DFT results

r²SCAN predicts that C14H8Hg2I4S6 in P-1 has a calculated band gap of 2.08 eV. PBEsol+DMFT gives Ag3Mn3VS8 in R-3m (-0.75% biaxial strain parallel to (0001)) a calculated band gap of 0.00 eV. evGW0@r2SCAN gives HfSeHBr in R3m a calculated band gap of 3.27 eV. Measurements on UPtGa5 (P4/mmm) find a band gap of 0 eV (a metal, no gap). MS0 predicts that UPtGa5 in P4/mmm has a calculated band gap of 0.00 eV. HSE06 predicts that Al8As7Sb in R3 has a calculated band gap of 0.72 eV. GGA-PBEsol gives TiTaNbN3 in P3m1 (at 3 GPa) a calculated band gap of 0.00 eV. HSE06 gives CsHI2 in I4/mcm a calculated band gap of 4.79 eV. r²SCAN predicts that CoSe in Fm-3m has a calculated band gap of 0.00 eV. PBEsol+DMFT gives Mg4Ta2Pd3Pt3 in P4/mmm a calculated band gap of 0.00 eV. GGA-PBEsol gives Ba6Se4S in C2/m (-1% biaxial strain parallel to (100)) a calculated band gap of 0.00 eV. GGA-PBEsol gives Hf3Ti3CoSb2 in P-62m a calculated band gap of 0.00 eV. r²SCAN gives La2ZrSn2 in Immm a calculated band gap of 0.00 eV.